{"compound": "scheelite-type calcium molybdate", "method": "HSE06@PBE", "calculated smallest direct gap [eV]": 5.234, "measured": "band gap = 4.5 eV (tetragonal scheelite, single crystal, optical absorption)"}
{"compound": "ordered InTe0.5S0.5", "space_group": "R-3m, #166", "method": "DFT-PBEsol", "E_f [eV atom⁻¹]": -0.3}
{"compound": "molybdenum phosphide", "space_group": "P63/mmc, #194", "system": "initial symmetry P63/mmc", "method": "DFT (LDA)", "remark": "doubtful: it includes the strain energy of another functional's geometry", "E_f [eV atom⁻¹]": -0.8}
{"compound": "Y2SbTe2S", "space_group": "P-3m1", "method": "MACE-MPA-0 (machine-learned potential)", "average volume per atom [Å^3/atom]": 28}
{"compound": "Si7C", "space_group": "P-43m, #215", "system": "biaxially strained by -4.5% in the (001) plane", "method": "Tersoff (force field)", "strain energy Es [meV per atom]": 40.98, "average in-plane stress (tensile positive) [GPa]": -8.795}
{"compound": "indium", "space_group": "Fm-3m, #225", "method": "DFT-PBEsol", "density of states within about 0.2 eV of the Fermi energy [states/eV per atom]": 0.448, "average vF [10⁵ m/s]": 14.70}
{"compound": "Sr2SnPbO6", "space_group": "P4/mmm, #123", "method": "PBE+D3(BJ)", "remark": "doubtful", "density of states within about 0.2 eV of the Fermi energy [states/eV per atom]": 0.038}
{"compound": "ordered Sn0.2Si0.8C", "space_group": "I-4m2, #119", "method": "PET-OMat-S (machine-learned potential)", "E_f [eV atom⁻¹]": 0.0}
{"compound": "lanthanum arsenide", "space_group": "P63/mmc, #194", "system": "starting from the NiAs-type structure", "method": "RPBE", "compression modulus [GPa]": 57, "measured": "LaAs (Fm-3m): bulk modulus = 92 GPa"}
{"compound": "alpha-mercury sulfide", "method": "DFT (LDA)", "electron effective mass [m₀]": 0.70, "measured": "HgS (zinc blende, F-43m): electron mass = 0.05 m_e"}
{"compound": "CdSnS2", "space_group": "R-3m, #166", "method": "DFT-PBEsol", "minimum optical phonon frequency ω_min at the Γ point (imaginary modes negative) [1/cm]": 71.05}
{"compound": "ordered Ga0.5Al0.5N", "space_group": "R-3m, #166", "system": "at 12 gigapascals", "method": "PET-OMAD-S (machine-learned potential)", "average volume per atom [Å^3/atom]": 8}